DFT results

formula & space group & case & functional & remark & result & experiment \\
\hline
NbReS2Te2 & P-6m2 & - & PBEsol & - & N(E) within ~0.2 eV of E_F 1.022 states/eV per atom & - \\
orthorhombic Dy₄FeNi₂Si₁₂ & Pmm2 & - & PBE & - & ΔH_f -0.56 eV/atom & - \\
monoclinic InGa₂AlO₆ & Cm & (001)-plane biaxial strain: +1.5%, cell clamped out of plane & PBEsol & - & mean NN distance 1.868 Å; shortest bond length from In to its first coordination sphere 2.098 Å; longest In–neighbour distance in the first coordination sphere 2.229 Å & - \\
monoclinic Al₇N₂P₃As₂ & Cm & under an applied pressure of 3 GPa & LDA & - & computed minimum direct energy gap 0.830 eV & - \\
Au3Ag2Sn & C2/m & -1.5% biaxial strain in the (001) plane, other dimensions held & PBE & - & N(E) within ~0.2 eV of E_F 0.222 states/eV per atom & - \\
AgAu2N & P4/mmm & - & PET-OMat-S (machine-learned potential) & - & bulk modulus K 84 GPa & - \\
hexagonal germanium & P6₃/mmc & - & PBE & doubtful & average Fermi velocity 12.61 10⁵ m/s & - \\
orthorhombic lithium gallium sulfide & Fdd2 & - & revPBE & - & computed band-gap energy 3.12 eV & LiGaS2 (orthorhombic Pna21): band gap 4.15 eV (single crystal, optical absorption) \\